Calculated properties

- Zr2CSe(11-20) slab in R-3m, 5.2 Å film: PET-MAD-S 1.6 (machine-learned potential) E_surf 2.0 J/m^2
- MoSiC2 in P63mc: PBE average volume per atom 12 Å³/atom
- SiO2 in I-4: PBE E_form -2.7 eV/atom [experimental value: SiO2 (low-quartz, P3121): formation enthalpy = -910.6 kJ/mol (298 K)]
- MgSnO2(010) slab in P21/m, 3.5 Å film: r²SCAN EA 2.7 eV
- MnP-type NiSi in Pnma: PET-OMat-S (machine-learned potential) average volume per atom 12 Å³/atom [experimental value: volume = 12.15 Å³/atom (diffraction)]
- Y6TaNbO14 in C2/m: PBEsol0 calculated E_gap 5.2 eV
- marshite (CuI): PET-MAD-S 1.6+D3(BJ) (machine-learned potential) E_form -0.3 eV/atom [experimental value: formation enthalpy = -67.8 kJ/mol (298.15 K)]
- In3Al2NAs4 in R3m: PBEsol average volume per atom 23 Å³/atom